[B3LYP] GdH2NO5 in P2_1: spin moment of Gd = 6.89 μB
[r²SCAN] GdRu2 in P63/mmc: spin moment of Gd = 7.18 μB, spin moment of Ru = 0.66 μB
[r2SCAN+rVV10] C15 Fe2Gd: spin moment of Gd = 7.61 μB, spin moment of Fe = 2.62 μB
[rVV10] B6Gd in Pm-3m: spin moment of Gd = 6.76 μB [measured: ordered moment 6.9 μB (for Gd, neutron diffraction)]
[PBE0] GdSi in Pnma: spin moment of Gd = 7.20 μB
[HSE06+D3] orthorhombic GdMnO3: spin moment of Gd = 6.86 μB, spin moment of Mn = 3.28 μB
[optB88-vdW] AgGdGe in P-62m: spin moment of Gd = 6.94 μB
[optB86b-vdW] GdCd4O(BO3)3 in Cm: spin moment of Gd = 6.78 μB